TlSn2Sb in Pmmn; r2SCAN+rVV10; elastic shear modulus 18 GPa; Young's modulus 47 GPa
Ga2V5S8 in P1; r2SCAN; elastic shear modulus 44 GPa; Young's modulus 108 GPa
Mg4NiMn3O8 in C2/m; r2SCAN+U; elastic shear modulus 101 GPa; Young's modulus 253 GPa
LiMnNi4Ga2 in Pmmm; r2SCAN; elastic shear modulus 50 GPa; Young's modulus 135 GPa
Co4Ge in I4/m; r2SCAN; elastic shear modulus 74 GPa; Young's modulus 194 GPa
Zr2Cr3Bi in P2_1/m; r2SCAN; elastic shear modulus 58 GPa; Young's modulus 143 GPa
PtSe in R-3m; LDA; elastic shear modulus 31 GPa; Young's modulus 82 GPa
FeAlSi in P4/nmm; r2SCAN; elastic shear modulus 77 GPa; Young's modulus 196 GPa
Ta2MnNi6Ga3 in I4/mmm; r2SCAN; elastic shear modulus 47.7 GPa; Young's modulus 132 GPa
Ba3Pb2Sn2Ge2 in P-1; r2SCAN+rVV10; elastic shear modulus 23 GPa; Young's modulus 58 GPa
WReN2 in P6_3/mmc; r2SCAN; elastic shear modulus 177 GPa; Young's modulus 460 GPa
Li3IrO3 in P4_2/mnm; r2SCAN; elastic shear modulus 34 GPa; Young's modulus 87 GPa
Li4CaTeI4 in C2/m; r2SCAN; elastic shear modulus 8 GPa; Young's modulus 20 GPa
Na3Mg3Hf7TaN14 in R3; r2SCAN; elastic shear modulus 143 GPa; Young's modulus 342 GPa
NbVO5 in P4/n; r2SCAN; elastic shear modulus 47 GPa; Young's modulus 102 GPa
AlB2-type TaB2 in P6/mmm; r2SCAN; elastic shear modulus 205.5 GPa; Young's modulus 507 GPa; vs experiment: shear modulus 228 GPa (powder), Young's modulus 550 GPa
gamma-InSe in R3m; r2SCAN+rVV10; elastic shear modulus 16 GPa; Young's modulus 40 GPa
Mg2FeO3(OH)2 in P63/mmc; r2SCAN+rVV10; elastic shear modulus 54 GPa; Young's modulus 136 GPa
LiBe3BO5 in P21; r2SCAN; elastic shear modulus 144 GPa; Young's modulus 350 GPa
W3Ni3SiP2 in P-62m; r2SCAN; elastic shear modulus 105 GPa; Young's modulus 279 GPa
Ba5SrNd2Fe4O15 in Cc; r2SCAN+U+rVV10; elastic shear modulus 52 GPa; Young's modulus 132 GPa
SrBiCdFeO6 in P2_1; r2SCAN+U; elastic shear modulus 64 GPa; Young's modulus 169 GPa
La3Rh2Ge4 in C2/m; r2SCAN; elastic shear modulus 45 GPa; Young's modulus 115 GPa
Cu2MgMn3O8 in P4332; r2SCAN+rVV10; elastic shear modulus 70 GPa; Young's modulus 187 GPa
Mg2PtTe in R-3m; r2SCAN; elastic shear modulus 19 GPa; Young's modulus 53 GPa
Zn2SeS in Pca21; r2SCAN+rVV10; elastic shear modulus 32 GPa; Young's modulus 84 GPa
Bi8Ni12O37 in P23; r2SCAN; elastic shear modulus 74 GPa; Young's modulus 184 GPa
VS in Pnma; PBEsol; elastic shear modulus 90 GPa; Young's modulus 231 GPa
Sn4TeS3 in Pm-3m; r2SCAN+rVV10; elastic shear modulus 31 GPa; Young's modulus 78 GPa
TaWO4 in I41md; r2SCAN; elastic shear modulus 116 GPa; Young's modulus 308 GPa
CuSbSe in Pmn2_1; r2SCAN; elastic shear modulus 22 GPa; Young's modulus 60 GPa
MnNb4Te4 in Ibam; r2SCAN+rVV10; elastic shear modulus 19 GPa; Young's modulus 47 GPa